Calculated properties

cubic cesium sodium iron chloride, strained +2.25% in shear between [001] and [110] by PBEsol+SOC -> magnetization M 0.50 μ_B/atom
In₃P₂As in P4̄m2 by r2SCAN meta-GGA -> lowest optical phonon frequency at Γ (imaginary shown as negative) 43.57 cm⁻¹, average lattice thermal conductivity at 300 K 31.70 W/(m·K), κph(300 K) perpendicular to the c axis 34.17 W/(m·K), phonon thermal conductivity along the c-axis at 300 K 26.76 W/(m·K), directionally averaged lattice thermal conductivity at 300 K without isotope scattering 31.80 W/(m·K)
strontium metatantalate in C2/m by HSE06 hybrid DFT -> computed energy band gap 5.83 eV [measured: SrTa2O6 (Pnma): band gap 4.4 eV (powder, diffuse-reflection absorption spectroscopy)]
Ti4Fe in I4/m, at 12 GPa by HSE06 hybrid DFT -> electronic density of states near the Fermi level (within about 0.2 eV) 0.798 states/eV per atom
CaAl₂Te₄ in I422 by DFT (PBEsol) -> C13 17.24 GPa, C33 85.85 GPa, C44 20.83 GPa, Poisson's ratio (Hill) 0.275
barium manganate(V) in R3̄m by HSE06 hybrid DFT -> magnetization M 0.31 μ_B/atom
Sc₂ZrSe₄ in Cmmm by MS1 -> enthalpy of formation -1.65 eV per atom
TiPtS₃Se in P3m1, biaxial ε∥ = -1.6%, (0001) plane by MS0 -> computed direct band gap 0.622 eV